First-principles data

formula & symmetry & expt. & method & remark & result \\
\hline
InGa3Sb3As & P3m1 & - & DFT-LDA & - & formation energy per atom -0.11 eV per atom \\
B2 MgAg & - & volume 18.00 Å³/atom (diffraction) & PET-OMat-S (machine-learned potential) & - & average volume per atom 18.5 Å^3/atom \\
CuS & F4̄3m & CuS (P63/mmc): highest zone-centre phonon 475 cm⁻¹ (film, Raman spectroscopy) & GGA-PBEsol & without LO-TO splitting & highest phonon wavenumber at q = 0 (without LO–TO splitting) 284 1/cm \\
Dy3CrPt2Sb3 & I41md & - & GGA-PBE & - & lattice parameter a 4.176 Å; lattice constant c 49.58 Å \\